Computed values

According to r2SCAN meta-GGA, BaSr3Mg2Sb4 [Cm, No. 8] has a formation enthalpy of -1.12 eV/atom.
At the HSE06 hybrid DFT level, Ti6InGa [P-6m2, No. 187] (remark: without LO-TO splitting) shows a maximum zone-center phonon frequency (no LO-TO splitting) of 295 cm-1.
At the HSEsol level, Pd3FeAg2 [P4/mmm] shows a density of states within about 0.2 eV of the Fermi energy of 0.315 states/eV per atom, a spin polarisation near the Fermi level of -37.17 % and a largest atomic spin magnetic moment of 3.705 μ_B.
According to N12, BaCaSe2 [P63/mmc, No. 194] has a formation enthalpy of -1.82 eV/atom.
At the HISS+SOC level, LaNiBi [F-43m, No. 216] shows an atomic volume of 24.9 A^3/atom.
At the r2SCAN meta-GGA level, SrSc2TiO6 [P-3m1] (remark: doubtful) shows a hole eff. mass (directional harmonic avg.) of 1.614 m₀.
According to SevenNet-0+D3(BJ) (machine-learned potential), monoclinic yttrium(III) oxide (uniaxial strain ε = +2.25% along [100]) has a min. optical phonon freq. at Γ (imag. as negative) of 87.35 cm-1.
According to PET-OMAD-S (machine-learned potential), ZrScRh10 [C2/m] (-2.25% uniaxial strain along [100], other dimensions held) has a min. optical phonon freq. at Γ (imag. as negative) of 96.58 cm-1.
At the HSE06 hybrid DFT level, Mn3PtC [P-4m2, No. 115] (remark: doubtful) shows a net magnetization of 0.00 μ_B/atom.
According to DFT (PBEsol), RbMg4P2As [P4/mmm] has an electron effective mass of 0.36 m₀.
At the EV93 level, NaGaIn2Cl6 [R-3, No. 148] (remark: doubtful) shows a hole eff. mass (directional harmonic avg.) of 1.474 m₀.
At the r2SCAN meta-GGA level, EuLaPd2Sb2 [P-3m1, No. 164] shows an incompressibility of 73 GPa.
According to rMS-RPBEl, CuSiSO2 [Pmc21] (at 2 GPa) (remark: doubtful: the k-mesh, or the interpolation on it, may be too coarse) has a largest atomic spin magnetic moment of 0.260 μ_B.
At the RS-DDH level, rubidium hydride [P63/mmc, No. 194] (same cell size and shape as CsH) shows a calculated direct gap Eg,dir of 5.410 eV. Measurements on unstrained RbH (Fm-3m) find a band gap of 4.91 eV (powder, optical transmission).
According to HSE06 hybrid DFT, SrRuNiO6 [P312] has a net magnetization of 0.22 μ_B/atom.
At the DFT (PBEsol) level, Mg2Cd3SeS4 [Cm] shows a hole eff. mass (directional harmonic avg.) of 0.433 m₀, a Hill shear modulus of 17.12 GPa, an isotropic Young's modulus in the Voigt–Reuss–Hill (VRH) scheme of 46.71 GPa, a maximum phonon frequency at Γ (simulation cell) of 345.1 cm-1, an E_mix (ref. Mg2Cd3Se5 and Mg2Cd3S5, both Cm) of 10.27 meV atom⁻¹ and a Poisson's ratio (Voigt–Reuss–Hill average) of 0.364.
According to HISS, Au2Br3Cl [Pm, No. 6] (remark: doubtful: the run may have ended in a false, metastable or unconverged electronic or spin state) has a density of states within about 0.2 eV of the Fermi energy of 0.607 states/eV per atom.
According to PET-MAD-S 1.6 (machine-learned potential), Cs4SeS5 [Cm, No. 8] has an atomic volume of 35.3 A^3/atom.
At the PET-OMat-S (machine-learned potential) level, ZrPd2Au [I4/mmm, No. 139] (at 10 GPa) shows a min. optical phonon freq. at Γ (imag. as negative) of 129.9 cm-1.
At the HSE06 hybrid DFT level, AgHg2AlTe4 [I-42m] shows a calculated VBM–CBM gap of 0.91 eV.
According to r2SCAN meta-GGA, CsLi2BiBr6 [R-3, No. 148] (+0.5% biaxial strain parallel to (10-10)) has a min. optical phonon freq. at Γ (imag. as negative) of 29.88 cm-1, an average ε∞ of 3.014 and a directionally averaged long-wavelength refractive index of 1.736.
At the r2SCAN meta-GGA level, RbNbSe3 [Cmc21, No. 36] (+1% biaxial strain parallel to (001)) shows a cell parameter a of 7.554 Å, a unit-cell parameter b of 12.94 Å, a unit-cell parameter c of 6.180 Å, a ρ of 4.564 g/cm3, a ⟨dNN⟩ of 2.693 Å and a shortest Se–neighbor distance in the first coordination shell of 2.412 Å.
At the rVV10 level, PtTe [R-3m] (+1.6% biaxial strain in the (0001) plane, other dimensions held) (remark: without LO-TO splitting) shows a maximum zone-center phonon frequency (no LO-TO splitting) of 154 cm-1. As measured, PtTe (R-3m) has a highest zone-centre phonon of 185.1 cm⁻¹ (film, Raman).
According to r2SCAN meta-GGA, KAg2InCl6 [R-3, No. 148] has a min. optical phonon freq. at Γ (imag. as negative) of 34.12 cm-1, an average ε∞ of 2.842 and a directionally averaged long-wavelength refractive index of 1.686.